Computed values

Q: What does r²SCAN+rVV10 give for monoclinic Bi1 O4 Pt1 [C2/c]?
A: The computed bandgap energy is 0.0 eV.

Task: estimate the HSE result for monoclinic Ag2 F6 Li1 [Pc].
Answer: computed bandgap energy 1.7 eV

Task: estimate the r²SCAN+rVV10 result for triclinic Cr1 In2 Te6 [P1].
Answer: computed bandgap energy 0.3 eV

Task: estimate the GGA-PBEsol result for rhombohedral Al1 Mg1 Nb1 O6 Zn1 [R3].
Answer: computed bandgap energy 3.3 eV

Q: What does r²SCAN give for SrCu2RhN3 [P4/nmm]?
A: The computed bandgap energy is 0.0 eV.

Task: estimate the HSE result for orthorhombic As2 K2 Ti1 [Ibam].
Answer: computed bandgap energy 0.9 eV

Task: estimate the DD-RSH-CAM with spin-orbit coupling result for trigonal S2 Te1 Zn3 [P31].
Answer: computed bandgap energy 2.8 eV

Q: What does r²SCAN+rVV10 give for CuHgS4 [P-4]?
A: The computed bandgap energy is 0.1 eV.

Q: What does r²SCAN+U give for orthorhombic Cr2 O12 Si5 [Cmmm]?
A: The computed bandgap energy is 3.1 eV.

Q: What does GGA-PBEsol give for hexagonal Mn4 Nb1 Ti1 [P63mc]?
A: The computed bandgap energy is 0.0 eV.

Task: estimate the r²SCAN result for Cu2Ga5O2N [R3m].
Answer: computed bandgap energy 0.0 eV

Task: estimate the r²SCAN result for triclinic Fe6 Sb1 Sr1 [P-1].
Answer: computed bandgap energy 0.0 eV

Q: What does DD-RSH-CAM with spin-orbit coupling give for Rb2GeF6 [P4/mmm]?
A: The computed bandgap energy is 7.3 eV.

Q: What does HSE give for triclinic Cd1 Na4 O3 [P-1]?
A: The computed bandgap energy is 2.6 eV.

Task: estimate the r²SCAN+rVV10 result for ZnSnSe2 [P3m1].
Answer: computed bandgap energy 0.9 eV

Q: What does HSE give for monoclinic Al1 In1 Li2 Te4 [Pc]?
A: The computed bandgap energy is 2.5 eV.

Task: estimate the HSE result for orthorhombic O35 Sr15 Tc4 Ti6 [Immm].
Answer: computed bandgap energy 2.4 eV

Q: What does GGA-PBEsol give for hexagonal C2 Fe1 Sc1 [P63/mmc]?
A: The computed bandgap energy is 0.0 eV.

Q: What does r²SCAN give for trigonal In1 Mg1 Si1 [P-3m1]?
A: The computed bandgap energy is 0.0 eV.

Q: What does HSE give for monoclinic In4C3PH11F12 [Cm]?
A: The computed bandgap energy is 3.8 eV.

Q: What does r²SCAN+U give for orthorhombic Ba2 F6 Ti1 [Pbca]?
A: The computed bandgap energy is 2.0 eV.

Q: What does r²SCAN+rVV10 give for rhombohedral Pt2 Te5 Y2 [R-3m]?
A: The computed bandgap energy is 0.0 eV.

Task: estimate the HSE result for monoclinic As1 Cd3 Cr8 In1 S12 Se3 [Pm].
Answer: computed bandgap energy 1.3 eV

Q: What does HSE give for orthorhombic copper(I) ferrite [Pnma]?
A: The computed bandgap energy is 3.0 eV.
Experimentally, CuFeO2 (R-3m) has a band gap of 1.15 eV (optical).

Task: estimate the HSE result for orthorhombic silver metasilicate [P212121].
Answer: computed bandgap energy 2.0 eV

Q: What does HSE give for K4HgP2 [R-3m]?
A: The computed bandgap energy is 1.7 eV.

Q: What does r²SCAN give for ReMn22B6 [Cm]?
A: The computed bandgap energy is 0.0 eV.

Task: estimate the HSE06+D3 result for rhombohedral Ge7 H18 O23 [R3].
Answer: computed bandgap energy 5.4 eV

Task: estimate the HSE result for AgCuInGaS4 [I-4].
Answer: computed bandgap energy 1.6 eV

Task: estimate the r²SCAN result for triclinic Ca2 Cd1 Mg3 Ni1 S7 [P1].
Answer: computed bandgap energy 1.7 eV

Task: estimate the HSE result for tetragonal Br1 Mn1 O7 Pb2 Si2 [P4bm].
Answer: computed bandgap energy 3.8 eV

Task: estimate the r²SCAN+rVV10 result for hexagonal molybdenum(III) bromide [P-62m].
Answer: computed bandgap energy 1.9 eV